DFT results

Q: What does PBEsol give for a neutral Co vacancy in 2H-AgCoO2 [P63/mmc] (32-atom cell)?
A: The mean outward NN displacement Δr around the defect is 0.126 Å and the max. displacement of host atoms is 0.137 Å.

Task: estimate the HSE06@PBE result for a nanosheet of AsSbSeTe2 [R3m, no. 160] (3-layer).
Answer: calculated E_g 0.6 eV

Task: estimate the r2SCAN result for InScGa2O6 [R3, no. 146].
Answer: formation energy per atom -2.4 eV per atom

Task: estimate the PBEsol result for the (001) surface plane of titanium dioxide(B) [C2/m, no. 12] (thickness t = 6.3 Å).
Answer: ionization potential (IP) 6.9 eV
In experiments on TiO2 (P42/mnm), the ionisation energy is 7.36 eV (single crystal, (001) face, photoelectron spectroscopy).

Q: What does PW91 give for CoAgCu [I4mm, no. 107]?
A: The total magnetic moment per atom is 0.5 μ_B/atom.

Q: What does PBE give for TiVO4(100) [Cmmm, no. 65] (thickness t = 6.5 Å)?
A: The surface formation energy is 0.2 J m⁻².

Q: What does PBEsol give for MgSnO2(010) [P21/m, no. 11] (thickness t = 3.5 Å)?
A: The mean distance to the closest neighbouring atom is 2.003 Å, the geometric slab thickness excluding atomic radii is 1.825 Å and the closest atom–atom distance is 1.961 Å.

Q: What does PBE give for the Va_Ge (q = 0) defect (site 3 of 4) in Ge2Si5 [Cm, no. 8] (periodic cell with 42 atoms) (remark: doubtful)?
A: The total spin magnetic moment of the cell is 0.248 μ_B and the maximum local spin moment is 0.028 μ_B.

Task: estimate the PBE+D3(BJ) result for the Va_S (q = 0) defect (site 1 of 8) in VW2NbS8 [P3m1, no. 156] (periodic cell with 36 atoms).
Answer: average DOS within approximately ±0.4 eV of the Fermi level 0.329 states/eV per atom, spin polarization near the Fermi level -13.18 %, total spin magnetic moment of the cell 2.595 μ_B and maximum local spin moment 0.785 μ_B

Task: estimate the r2SCAN result for Al3PAs2(100) [I-4m2, no. 119] (thickness t = 4.0 Å).
Answer: calculated direct band gap 2.500 eV

Task: estimate the PBEsol result for the (11-20) surface of MoP [P-6m2] (6.4 Å film).
Answer: average DOS within approximately ±0.2 eV of the Fermi level 0.747 states/eV per atom

Q: What does WC give for the (11-20) surface of Ti3NbN4 [R-3m] (6.0 Å film) (remark: doubtful: it includes the strain energy of another functional's geometry)?
A: The surface formation energy is 3.0 J m⁻².

Q: What does SevenNet-0 (machine-learned potential) give for the Hf_Ti defect in TiNbSi4 [C2, no. 5] (substituted fraction x = 1/5)?
A: The substitution energy is 0.1 eV.

Q: What does PBE give for WCoMo2 [C2/m]?
A: The average DOS within approximately ±0.4 eV of the Fermi level is 0.988 states/eV per atom.

Task: estimate the PBEsol result for a nanosheet of ZrS2 (zirconium disulfide).
Answer: ionization potential (IP) 6.4 eV

Q: What does PBEsol give for the (11-20) surface of Co2NiSi6 [P-3m1] (5.6 Å film)?
A: The surface formation energy is 1.9 J m⁻².

Q: What does PBEsol+D3 give for wurtzite mercury telluride(10-10) (thickness t = 8.0 Å)?
A: The conduction band minimum below the vacuum level is 3.9 eV.
As measured, HgTe (F-43m) has an electron affinity of 5.5 eV.

Task: estimate the LDA result for Al substituting for Ge in a sheet of GeSe2 (12.5% Al).
Answer: electron work function 4.8 eV

Q: What does PET-OMat-S (machine-learned potential) give for the Se_Sn (q = 0) defect in TaSnSe4 [P-3m1, no. 164] (24 atoms per supercell, pure elements as reference) (remark: doubtful: it includes the strain energy of another functional's geometry)?
A: The formation enthalpy is 1.3 eV.

Task: estimate the LDA result for Pt2GeSi [P21/m, no. 11].
Answer: average DOS within approximately ±0.2 eV of the Fermi level 0.269 states/eV per atom

Task: estimate the PBEsol result for the Va_K (q = 0) defect in K2PdCl4 (potassium tetrachloropalladate(II)) [P4/mmm, no. 123] (28 atoms per supercell, pure elements as reference).
Answer: formation enthalpy 4.5 eV

Task: estimate the PBE result for Ge7SnSi2 [Imm2].
Answer: formation energy per atom 0.0 eV per atom

Q: What does PBEsol give for Rb4PdPtC4(010) [C2/m, no. 12] (thickness t = 5.3 Å)?
A: The conduction band minimum below the vacuum level is 0.6 eV.

Task: estimate the PET-OMat-S (machine-learned potential) result for the Co_Ni (q = 0) defect (site 2 of 2) in CoNi4Si10 [Immm, no. 71] (30 atoms per supercell, pure elements as reference).
Answer: formation enthalpy -0.5 eV